First-principles data

HfTiSn in I4mm; hybrid DFT (HSE06); mean atomic volume 20 Å³ per atom
Ba2LaNbO6 in R-3; GAM; mean atomic volume 17 Å³ per atom [experiment: Ba2LaNbO6 (C2/m): volume = 15.61 Å³/atom (300 K, diffraction)]
gold(III) phosphate (AuPO4) in I-4; mBEEF; mean atomic volume 13 Å³ per atom
Al3GaSbAs3 in R3m; SevenNet-l3i5 (machine-learned potential); mean atomic volume 25 Å³ per atom
Na2HfF6 in P-31m; DFT-PBEsol; mean atomic volume 14 Å³ per atom
Zr3S2Se4 in P-3m1; r2SCAN+D3(BJ); mean atomic volume 25 Å³ per atom
CrV3Zr4Ge4 in C2/m, at 15 GPa; HISS; mean atomic volume 15 Å³ per atom
Al4AsSbBi2 in P2/m; HSEsol; mean atomic volume 23 Å³ per atom
Zr2HfC3 in P3m1; DFT (r2SCAN); mean atomic volume 16 Å³ per atom
TlSbF4 in C2, -2% biaxial strain in the (001) plane; HISS; mean atomic volume 21 Å³ per atom [experiment: unstrained TlSbF4 (P21/c): volume = 18.04 Å³/atom (diffraction)]
Pb5CuY in P4/mmm; PET-OMat-S (machine-learned potential); mean atomic volume 28 Å³ per atom
TiHfB4 in P6/mmm; DFT (r2SCAN); mean atomic volume 9 Å³ per atom
MoZrN in P4/nmm; SG4; mean atomic volume 13 Å³ per atom
FeNb5 in P4/mmm, +1.6% biaxial strain in the (001) plane; hybrid DFT (HSE06); mean atomic volume 17 Å³ per atom
MoLuO4Br in P-1; DFT (r2SCAN); mean atomic volume 17 Å³ per atom
CsNaCl2 in P4/nmm; DFT (LDA); mean atomic volume 30 Å³ per atom
AlZn2SrGe in Fmm2; HSEsol; mean atomic volume 20 Å³ per atom
CuAuLa2 in Fm-3m; DFT (r2SCAN); mean atomic volume 26 Å³ per atom
AlZnB4 in Immm; PBEsol+D3; mean atomic volume 9 Å³ per atom
In2Zn3Se6 in R3; DFT (r2SCAN); mean atomic volume 26 Å³ per atom
silver tetraiodomercurate(II) (Ag2HgI4) in I-42m; DFT-PBEsol; mean atomic volume 36 Å³ per atom [experiment: Ag2HgI4 (I-4): volume = 36.01 Å³/atom (diffraction)]
Mg6S5Se in P-3m1; hybrid DFT (HSE06); mean atomic volume 18 Å³ per atom
IrBa in R-3m; DFT (r2SCAN) (remark: doubtful: the run may have ended in a false, metastable or unconverged electronic or spin state); mean atomic volume 37 Å³ per atom
Zn2SSe in P-4m2, at 3 GPa; DFT (LDA); mean atomic volume 19 Å³ per atom